First-principles data

When platinum boride (Pt₂B) in #194 is calculated with WC, the density of states within about 0.2 eV of the Fermi level is 0.577 states/eV per atom.
When sodium magnesium silver fluoride (NaMgAgF₆) in #149 (fixed NaMgCuF₆ cell) is calculated with DFT-r2SCAN (remark: doubtful: a missing or small moment may come from starting with too little spin, or none), the density of states within about 0.2 eV of the Fermi level is 1.125 states/eV per atom.
We ran PBEsol+SOC on intermetallic Ti₃In in #223 and found that its density of states within about 0.2 eV of the Fermi level is 1.339 states/eV per atom.
We ran DFT-PBEsol on intermetallic Ta₈MnMo in #2 (at 10 GPa) and found that its density of states within about 0.2 eV of the Fermi level is 0.876 states/eV per atom.
We ran DFT-r2SCAN on lanthanum indium silicide (La₂InSi₂) in #71 and found that its density of states within about 0.2 eV of the Fermi level is 0.573 states/eV per atom, its Drude plasma energy (mean over directions) is 3.396 eV and its resistivity times mean free path, ρλ (mean over directions) is 21.38 10⁻¹⁶ Ω m².
We ran rSCAN on intermetallic TiOs₂Sn in #225 (fixed TiOs₂Ge cell) and found that its density of states within about 0.2 eV of the Fermi level is 0.034 states/eV per atom.
We ran DFT-HSE06 on intermetallic LaAg₃Zn₂ in #191 (fixed LaPt₃Zn₂ cell) and found that its density of states within about 0.2 eV of the Fermi level is 0.483 states/eV per atom.
We ran DFT-PBEsol on lanthanum indium silicide (LaInSi₂) in #164 (-3% equibiaxial strain in (112̄0)) and found that its density of states within about 0.2 eV of the Fermi level is 0.328 states/eV per atom, its energy relative to the unstrained cell is 16.75 meV/atom and its mean in-plane stress, positive in tension is -3.908 GPa.
When CuSnPTe in R3m (on the lattice of CuSnAsTe) is calculated with vdW-DF-cx, the density of states within about 0.2 eV of the Fermi level is 0.285 states/eV per atom and the mean Fermi velocity is 4.029 10⁵ m/s.
We ran DFT-r2SCAN on intermetallic WPt₃In₂ in #123 (fixed WNi₃In₂ cell) and found that its density of states within about 0.2 eV of the Fermi level is 0.489 states/eV per atom.
When intermetallic Nb₂V₃Ni in #166 is calculated with DFT-r2SCAN, the density of states within about 0.2 eV of the Fermi level is 1.147 states/eV per atom.
We ran DFT (LDA) on fcc Ir in Fm-3m and found that its density of states within about 0.2 eV of the Fermi level is 0.910 states/eV per atom, its mean Fermi velocity is 7.952 10⁵ m/s, its Drude plasma energy (mean over directions) is 10.79 eV and its resistivity times mean free path, ρλ (mean over directions) is 3.671 10⁻¹⁶ Ω m². As measured, Ir (Fm-3m) has a product of resistivity and mean free path of 3.8 10⁻¹⁶ Ω m² (film, 295 K, by Fuchs' model, Fuchs-Sondheimer fit of resistivity against thickness).
When intermetallic YIn₃ in #194 is calculated with DFT-r2SCAN (remark: doubtful), the density of states within about 0.2 eV of the Fermi level is 0.399 states/eV per atom.
When In4AlAs3Sb2 in R3m (-0.75% biaxial strain in the (0001) plane) is calculated with DFT-PBEsol, the density of states within about 0.2 eV of the Fermi level is 0.039 states/eV per atom, the energy relative to the unstrained cell is 1.091 meV/atom and the mean in-plane stress, positive in tension is -0.796 GPa.
We ran DFT (LDA) on Ca2PtNi3 in R-3m and found that its density of states within about 0.2 eV of the Fermi level is 0.828 states/eV per atom.
We ran DFT-HSE06 on potassium copper phosphide (KCu₄P₃) in #166 and found that its density of states within about 0.2 eV of the Fermi level is 0.365 states/eV per atom.